Simulation summary

Li12AgTi5Si6O29 in Cmm2 was studied in r2SCAN meta-GGA, where its volume equals 10.4 Å³ per atom. Within r²SCAN+U, LiMnMoO4F in Cc is found to have a volume of 13.8 Å³ per atom. Within r²SCAN+rVV10, BaBiSnF7 in P-1 is found to have a volume of 15.6 Å³ per atom. Within r²SCANh, MgBe3C2 in P63mc is found to have a volume of 8.4 Å³ per atom. Cs8Cu6ReF18 in Fm-3m was studied in r²SCAN+U, where its volume equals 53.0 Å³ per atom. bismuth telluride in C2/m was studied in r²SCAN+rVV10, where its volume equals 34.7 Å³ per atom. Experiment gives Bi2Te3 (R-3m) a volume of 33.87 Å³/atom (diffraction). Within r²SCAN+rVV10, ThTe2I2 in P-1 is found to have a volume of 40.6 Å³ per atom. In experiments on ThTe2I2 (C2/m), the volume is 39.44 Å³/atom (diffraction). Within r2SCAN meta-GGA, Li13Co8Ni8H15 in I4/mmm is found to have a volume of 8.7 Å³ per atom.